Crystal & Space group & System & Method & Bulk modulus B [GPa] & experiment \\
\hline
SrCaTe2 & P4/mmm & - & PET-OMAD-S (machine-learned potential) & 40 & - \\
rock salt zinc oxide & - & - & PET-OMAD-S (machine-learned potential) & 172 & bulk modulus 202.5 GPa (powder, 300 K, high-pressure X-ray diffraction) \\
fcc copper & - & - & PBE & 145 & bulk modulus 140 GPa (cold-drawn) \\
Zr$_{3}$TiNi$_{4}$Sn$_{4}$ & P$\bar{4}$3m, cubic & - & PET-OMAD-S (machine-learned potential) & 127 & - \\
IrCu & P-6m2 & - & r2SCAN & 258 & - \\
hexagonal zinc telluride & P6$_{3}$mc, hexagonal & - & PBEsol & 50 & ZnTe (zincblende, F-43m): bulk modulus 51 GPa \\
TiW$_{2}$ & I4/mmm, tetragonal & - & PET-OMAD-S (machine-learned potential) & 207 & - \\
hexagonal close-packed osmium & - & pressurized to 3 GPa & PET-OMAD-S (machine-learned potential) & 388 & Os (hcp, P63/mmc) at ambient pressure: bulk modulus 411 GPa \\
Ga$_{2}$AlN$_{3}$ & I$\bar{4}$m2, tetragonal & - & PBEsol & 193 & - \\
Ba & Im-3m & at 3 GPa & LDA & 17 & Ba (Im-3m) at ambient pressure: bulk modulus 9.81 GPa \\
HfZrCSi & P4/mmm, tetragonal & - & SevenNet-0 (machine-learned potential) & 160 & - \\
InAlP2 & P-4m2 & +1.6% biaxial strain in the (100) plane & PBEsol & 69 & - \\
B2 IrAl & Pm-3m & - & PBEsol & 248 & - \\
HfSiC$_{2}$ & P$\bar{4}$m2, tetragonal & (001)-plane biaxial strain: +1% & PBEsol & 167 & - \\
AlB2-type TaB2 & P6/mmm & - & PBEsol & 320 & bulk modulus 336.3 GPa (AlB2-type hexagonal, powder, equation of state from high-pressure X-ray diffraction) \\
BeZnS$_{2}$ & P3m1, trigonal & (0001)-plane biaxial strain: -1.5% & PBEsol & 93 & - \\
Ti2RhCu & P4mm & - & PET-OMat-S (machine-learned potential) & 145 & - \\
B$_{2}$AsN & P$\bar{4}$m2, tetragonal & - & PET-OMAD-S (machine-learned potential) & 196 & - \\
TaRhCo$_{2}$ & P4/mmm, tetragonal & - & PET-OMat-S (machine-learned potential) & 240 & - \\
TiMoN$_{2}$ & P$\bar{6}$m2, hexagonal & - & PBEsol & 330 & - \\
rock salt lutetium monosulfide & Fm$\bar{3}$m, cubic & - & PBEsol+D3(BJ) & 122 & - \\
NbMo$_{3}$N$_{4}$ & P$\bar{6}$m2, hexagonal & - & PBEsol & 369 & - \\
Hf1 Sn1 Te4 & #82 & - & PBEsol & 15 & - \\
AgCuAl2 & P4/mmm & - & PBEsol & 112 & - \\
AlB2-type niobium diboride & - & - & PBEsol & 303 & - \\
CsCaH3 & Pm-3m & - & PBEsol & 25 & - \\
K & Im-3m & - & PBEsol & 4 & bulk modulus 3.2 GPa (bcc, 298 K) \\
Ga2BP3 & P3m1 & - & PBEsol & 100 & - \\
Mg3As2 & C2/m & - & PET-OMAD-S (machine-learned potential) & 54 & - \\
YPd$_{2}$Si$_{2}$ & I4/mmm, tetragonal & - & PBEsol & 145 & - \\
tetragonal lead titanate & - & pressurized to 5 GPa & PET-OMAD-S (machine-learned potential) & 143 & PbTiO3 (tetragonal perovskite, P4mm) at ambient pressure: bulk modulus 85.7 GPa (X-ray diffraction) \\
Al & Fm-3m & - & PBEsol & 83 & bulk modulus 72 GPa (approximate value) \\